Simulation summary

Y<sub>2</sub>GeO<sub>5</sub> [C2/c, monoclinic] by HSE -> calculated energy band gap 5.9 eV
Y<sub>5</sub>ScN<sub>6</sub> [C2/m, monoclinic] by r²SCAN -> calculated energy band gap 0.5 eV
Nb<sub>2</sub>Au [I4/mmm, tetragonal] by r²SCAN -> calculated energy band gap 0.0 eV
Pt<sub>15</sub>Sc<sub>16</sub>WO<sub>56</sub> [R-3m, rhombohedral] by HSE -> calculated energy band gap 0.8 eV
CaSO<sub>4</sub> [I4<sub>1</sub>/amd, tetragonal] by HSE -> calculated energy band gap 8.0 eV
Al<sub>2</sub>S<sub>3</sub> [R-3m, rhombohedral] by r2SCAN+D4 -> calculated energy band gap 1.5 eV [observed: Al2S3 (P61): band gap = 4.1 eV]
wurtzite-stannite Cu₂ZnGeS₄ by HSE -> calculated energy band gap 1.8 eV [observed: band gap = 2.2 eV (orthorhombic)]
Sn<sub>3</sub>GeO<sub>8</sub> [Immm, orthorhombic] by HSE -> calculated energy band gap 2.6 eV
InSbSe [Pnma, orthorhombic] by G0W0 with spin-orbit coupling -> calculated energy band gap 1.4 eV
Sc<sub>3</sub>AlB<sub>4</sub> [Pmmm, orthorhombic] by r²SCAN -> calculated energy band gap 0.0 eV
CdZn<sub>4</sub>Te<sub>5</sub> [I-4, tetragonal], start: r²SCAN by GW (G0W0@r2SCAN) -> calculated energy band gap 2.3 eV
Sr<sub>32</sub>TiV<sub>7</sub>N<sub>32</sub> [P1, triclinic] by HSE -> calculated energy band gap 0.7 eV
Na<sub>2</sub>CdSe<sub>2</sub> [Ibam, orthorhombic] by r2SCAN+rVV10 -> calculated energy band gap 1.8 eV
Pb<sub>3</sub>GeO<sub>5</sub> [P2<sub>1</sub>, monoclinic] by DD-r2SCANH with spin-orbit coupling -> calculated energy band gap 3.8 eV
AgIn<sub>4</sub>AlSe<sub>8</sub> [P2, monoclinic] by G0W0 with spin-orbit coupling -> calculated energy band gap 1.4 eV
LiTh<sub>2</sub>Si<sub>2</sub> [P4/mbm, tetragonal] by r²SCAN -> calculated energy band gap 0.0 eV
Cu<sub>2</sub>MgSiS<sub>4</sub> [Pmn2<sub>1</sub>, orthorhombic] by HSEsol -> calculated energy band gap 3.1 eV [observed: band gap = 3.2 eV (orthorhombic)]
La2ZnTiO6 [P21/c] by HSE -> calculated energy band gap 2.1 eV [observed: band gap = 3.9 eV (powder, diffuse reflectance)]
NaSrBO<sub>3</sub> [P2<sub>1</sub>/c, monoclinic] by DD-RSH-CAM with spin-orbit coupling -> calculated energy band gap 8.0 eV
SrZnAs<sub>2</sub>O<sub>7</sub> [P2<sub>1</sub>/c, monoclinic] by evGW0 -> calculated energy band gap 6.7 eV
SrPbO<sub>3</sub> [Pnma, orthorhombic] by r2SCAN+rVV10 -> calculated energy band gap 1.4 eV [observed: band gap = 1.76 eV (optical)]
PmAg<sub>3</sub>Te<sub>3</sub> [R-3, rhombohedral] by r²SCAN (remark: 4f levels left out) -> calculated energy band gap 1.4 eV
BaSr<sub>3</sub>Ti<sub>4</sub>O<sub>12</sub> [I4mm, tetragonal] by evGW0 -> calculated energy band gap 4.0 eV [observed: Ba0.25Sr0.75TiO3 (alloy, Pm-3m): band gap = 3.4 eV (film, UV-vis spectrophotometry)]
Ag<sub>18</sub>Bi<sub>5</sub>AuSe<sub>18</sub> [P1, triclinic] by r2SCAN+rVV10 -> calculated energy band gap 0.3 eV
Nd<sub>3</sub>N<sub>2</sub>SeBr [Pnma, orthorhombic] by HSE (remark: 4f levels left out) -> calculated energy band gap 1.9 eV
Pd<sub>2</sub>Al [Cmmm, orthorhombic] by r²SCAN -> calculated energy band gap 0.0 eV
CsV2Br6 [P-31m] by HSE -> calculated energy band gap 1.2 eV
YScO<sub>3</sub> [Ibca, orthorhombic] by r²SCAN -> calculated energy band gap 4.5 eV [observed: YScO3 (phase not stated): band gap = 5.8 eV (film, co-sputtered on Ge)]
Tb<sub>2</sub>Zr<sub>2</sub>O<sub>7</sub> [Fd-3m, cubic] by HSE (remark: 4f levels left out) -> calculated energy band gap 4.4 eV
Hg2ZnTe3 [Cc] by r²SCAN -> calculated energy band gap 0.2 eV
Pd<sub>3</sub>Se [Cmcm, orthorhombic] by r²SCAN -> calculated energy band gap 0.0 eV
Ti<sub>2</sub>V<sub>2</sub>Co [I4/mmm, tetragonal] by r2SCAN+rVV10 -> calculated energy band gap 0.0 eV